| compound | symmetry | case | functional | remark | result | experiment |
|---|---|---|---|---|---|---|
| Al5N2PAs2 | R3m | R3m ordered phase, 10% dissimilar pairs | r2SCAN | - | computed band gap 0.0 eV | - |
| Mg2Sc2Pt3 | R-3m | -3% biaxial strain in the (0001) plane | PBEsol | - | density of states within about 0.2 eV of the Fermi level 0.504 states/eV per atom; energy relative to the unstrained cell 22.17 meV/atom; mean in-plane stress, positive in tension -6.526 GPa | - |
| Zn2GeO4 | I-42d | - | PBEsol | - | bulk modulus 110 GPa | Zn2GeO4 (R-3): bulk modulus 117.8 GPa (powder, 295 K, synchrotron X-ray diffraction in a diamond anvil cell) |
| MgSc2Fe | P4/mmm | - | PBEsol | - | density of states within about 0.2 eV of the Fermi level 0.468 states/eV per atom; Poisson's ratio (Hill average) 0.280; longitudinal speed of sound in a polycrystal 5.530 km/s; transverse speed of sound in a polycrystal 3.055 km/s; elastic Debye temperature 381.2 K | - |
| BiCrBr6 | C2 | - | rVV10 | - | net moment 0.4 μB per atom | - |
| Al2Au2Sn | P3m1 | - | PBEsol | - | volume 21 Å³ per atom | - |
| Mo4AlGeC2 | P-6m2 | (10-10) biaxial strain, ε = -2.4% | r2SCAN | - | lattice constant c 12.68 Å; density 8.148 g/cm³; mean distance to the nearest neighbour 2.242 Å; shortest distance from Mo to its first shell of neighbours 2.088 Å; longest distance from Mo to its first shell of neighbours 2.147 Å; strain normal to the (10-10) plane 2.229 % | - |
| HfTiLiCuSn4 | Pmm2 | - | PET-OMat-S (machine-learned potential) | - | bulk modulus 81 GPa | - |
| TlInCdGeSe4 | I222 | - | TASK | - | computed smallest direct gap 1.145 eV | - |
| Ru2VO6 | P4_2/mnm | cell parameters taken from Ta2VO6 | HSE06 | - | density of states within about 0.4 eV of the Fermi level 0.384 states/eV per atom | - |
| Cu2SnSeTe2 | Cmc2_1 | cell parameters taken from Cu2GeSeTe2 | LDA | - | computed band gap 0.0 eV | - |
| C4H6O2Te2 | P-1 | - | PBEsol | doubtful | mean electron mass 2.27 electron masses | - |
| Sc5Ag4Al | P4/mmm | +1.5% biaxial strain parallel to (100), zero out-of-plane strain | r2SCAN | - | density of states within about 0.2 eV of the Fermi level 0.668 states/eV per atom; energy relative to the unstrained cell 4.931 meV/atom; mean in-plane stress, positive in tension 2.595 GPa | - |
| Pb2ZnTe3 | Immm | - | r2SCAN | - | energy of formation -0.4 eV per atom | - |
| phenanthrene (C14H10) | - | - | HSE06+BSE | - | binding energy of the lowest direct exciton 1.215 eV | - |
| B7N3P3As | Imm2 | +2.4% axial strain in the [001] direction | BEEF-vdW | - | computed smallest direct gap 0.563 eV | - |
| C17Fe5PtO16 | P-1 | - | r2SCAN+D3(BJ) | - | energy of formation -0.7 eV per atom | - |
| Y4N2STe2 | C2/m | -0.8% axial strain in the [001] direction | HSE06 | - | volume 24 Å³ per atom | - |
| NiCr2SnO6 | R3 | (11-20) biaxial strain, ε = +1.5% | r2SCAN | - | largest spin moment on one atom 2.914 μB; energy relative to the unstrained cell 4.636 meV/atom; mean in-plane stress, positive in tension 4.978 GPa | - |
| Cu2HfSSe2 | C2/m | - | r2SCAN | - | energy of formation -0.9 eV per atom | - |
| SnGeCSi5 | P222 | - | r2SCAN | - | volume 19 Å³ per atom | - |
| Pd7Cu | Fmmm | - | PBEsol | - | bulk modulus 200 GPa | - |
| InAl5As3P3 | P3m1 | - | rMGGAC | - | computed band gap 1.3 eV | - |
| Ru2Cu3PtAl6 | P4/mmm | - | r2SCAN | - | density 7.786 g/cm³; mean distance to the nearest neighbour 2.573 Å; lattice constant a 3.040 Å; lattice constant c 17.30 Å; mean distance from the Cu site to its 8 nearest neighbours 2.598 Å | - |
| La3MnSb5 | P6_3/mcm | cell parameters taken from La3TiSb5 | PBEsol | - | spin polarisation near the Fermi level 17.07 %; largest spin moment on one atom 3.225 μB | - |
| Ag2Se | Pn-3m | - | r2SCAN | - | hole mass (harmonic mean over directions) 0.793 m_e; elastic constant C11 40.55 GPa; elastic constant C12 41.19 GPa; elastic constant C44 -1.29 GPa | Ag2Se (P212121): hole mass 0.54 m_e |
| CH3F | P21/c | at 2 GPa | r2SCAN+D3(BJ) | doubtful: the cells may differ in a second way, such as a distortion that only some of them made, so their differences needn't come from the stated change | computed band gap 7.6 eV | - |
| Ge6SnSSe6 | R3m | - | PBEsol | doubtful: it relaxed to a cell whose proportions differ from the given one's by over 8% | bulk modulus 49 GPa | - |
| Y2PtZn | P4/mmm | - | WC | without LO-TO splitting | top optical phonon 195 cm⁻¹ | - |
| AgAl3In2Se8 | P-4 | - | HLE16 | - | onset of strong absorption (10 per μm) 3.066 eV; reflectance at 589 nm 18.59 %; refractive index at 589 nm 2.513; extinction coefficient at 589 nm 0.076; refractive index at 193 nm 2.414; extinction coefficient at 193 nm 1.487 | - |
| rhombohedral Bi | R-3m | -0.75% axial strain in the [11-20] direction | r2SCAN | - | computed band gap 0.0 eV | unstrained Bi (R-3m): smallest direct gap 0.01 eV (semimetal, gap at L point, approximate) |
| VPtGa | P63/mmc | - | rMS-RPBEl | not the ground state; doubtful | density of states within about 0.2 eV of the Fermi level 1.080 states/eV per atom | - |